SrCl2 in Pnnm, (0 1 0) face, 10.0 Å film by DFT (PBEsol) => valence band maximum below the vacuum level 7.52 eV
cuprite (Cu2O), (1 1 1) face, 7.3 Å film by DFT (r2SCAN) => valence band maximum below the vacuum level 4.86 eV; vs expt.: ionisation energy = 5.54 eV (cuprite, simple cubic, (111) face, 300 K, photoemission with 6 eV laser light)
1T-HfS2 in P-3m1, two-dimensional crystal, 1 layer by optB88-vdW => valence band maximum below the vacuum level 6.58 eV
CdZn4S4Te in R3m, (11-20) surface, 4.0 Å film by PBE+D3(BJ) => valence band maximum below the vacuum level 5.99 eV